DFT results

Compound  Space group  System  Method  Calculated band-gap energy [eV]  experimental value
LaScO<sub>3</sub> (lanthanum scandate)  R3c  lattice parameters set to YScO<sub>3</sub> values  WC  4.22  unstrained LaScO3 (Pnma): band gap 6.0 eV (onset of optical conductivity)
BaReN3  Cmcm  -  r2SCAN+rVV10  0.00  -
IrSb<sub>3</sub> (iridium triantimonide)  Im-3  (111) biaxial strain, ε<sub>∥</sub> = -2.4%, ε<sub>⊥</sub> = 0  HSE06 hybrid DFT  0.89  -
MgZn4Se5  I-4m2  -  HSE06 hybrid DFT  2.60  -